When Ta3WMo2 in Amm2 (-0.75% uniaxial strain along [010]) is calculated with GGA-PBEsol, the computed electronic band gap is 0.00 eV.
When Hg3ZnS2Se2 in Cm is calculated with HSE03, the computed electronic band gap is 0.43 eV.
We ran HSE03 on orthorhombic lanthanum titanium trioxide in Pnma (remark: doubtful: a missing or small moment may come from starting with too little spin, or none) and found that its computed electronic band gap is 0.00 eV. Experimentally, it has a band gap of 0.2 eV (300 K, optical conductivity).
We ran LAK on Ag3In3PbSb in Pm and found that its computed electronic band gap is 0.00 eV.
We ran GGA-PBEsol on cubic Pb3SiGe4 in P-43m (lattice parameters set to Sn3SiGe4 values) and found that its computed electronic band gap is 0.00 eV.
When a nanosheet of BiSbSe3 is calculated with HSE, the computed electronic band gap is 1.18 eV.
When tetragonal NbO2Br (niobium dioxide bromide) in P4/mmm is calculated with PBE0@PBE, the computed electronic band gap is 3.36 eV.
When trigonal Ga6Al2SbAs7 in P3m1 is calculated with GGA-PBEsol, the computed electronic band gap is 0.00 eV.